Computed values

DFT-HSE06 gives BeMgGeTe₄ [No. 82] a formation energy from the elements of -0.43 eV/atom.
DFT-HSE06 gives In₃Ga₂P₂Sb₃ [No. 5] (-0.8% (010) biaxial strain) a calculated direct band gap of 0.845 eV.
PET-OMat-S (machine-learned potential) predicts that Fe₂CuAl₃ [No. 123] has a formation energy from the elements of -0.32 eV/atom.
As measured, CsSbSe2 (P21/c) has a volume of 35.65 Å³/atom (diffraction). DFT-r2SCAN predicts that CsSbSe₂ [No. 160] has a cell volume per atom of 32.9 Å^3/atom.
r²SCAN+rVV10 gives Fe8Co2SnSi [I4/mmm] a density of states within about 0.4 eV of the Fermi energy of 0.601 states/eV per atom, a spin polarization P close to the Fermi level of -46.14 % and a largest local magnetic moment (spin contribution) of 2.979 μ_B.
AM05 predicts that K₃NaTe₄O₁₀ [No. 6] has a direction-averaged hole mass m_h (harmonic mean) of 2.633 m₀.
DFT-r2SCAN predicts that Si₃P₄ [No. 227] has a maximum zone-centre vibrational frequency of the computational cell of 456.7 cm-1.
DFT-r2SCAN predicts that magnesium metavanadate (MgV₂O₆) [No. 12] (under uniaxial strain of -1.2% in the [100] direction) has a direction-averaged n(0) of 1.982.
vdW-DF-cx gives NaLiSe [No. 129] an elastic modulus C13 of 18.27 GPa, an elastic modulus C33 of 50.95 GPa, an elastic modulus C44 of 20.46 GPa, an isotropic Poisson ratio (VRH) of 0.217, a longitudinal sound velocity v_l (polycrystalline) of 4.427 km s⁻¹ and a transverse sound velocity v_t of the polycrystalline aggregate of 2.663 km s⁻¹.
PET-OMAD-S+D3(BJ) (machine-learned potential) gives GaAl₅N₆ [No. 157] a cell volume per atom of 10.4 Å^3/atom.
HSE03 gives TiSi2C3 [Pmm2] (on the lattice of ZrSi2C3) a calculated band-gap energy of 1.85 eV.
DFT-PBEsol predicts that Ta₃Tl [No. 123] (under 3 GPa) has a cell volume per atom of 18.3 Å^3/atom.
DFT-HSE06 predicts that CaScCu₂Ga₂ [No. 164] has a density of states within about 0.2 eV of the Fermi energy of 0.354 states/eV per atom, an isotropic shear modulus μ (Hill approximation) of 44.36 GPa, an E_VRH of 108.5 GPa, an elastic modulus C11 of 171.1 GPa, an elastic modulus C12 of 48.95 GPa and an elastic modulus C13 of 19.33 GPa.
DFT-r2SCAN predicts that HfZrN₂ [No. 164] has a cell volume per atom of 11.8 Å^3/atom.
PET-OMat-S+D3(BJ) (machine-learned potential) predicts that Al3AsSb2 [I-4m2] (+3% uniaxial strain along [001]) has a cell volume per atom of 27.2 Å^3/atom.
DFT (LDA) gives indium niobate (InNbO₄) [No. 88] a calculated direct band gap of 2.135 eV.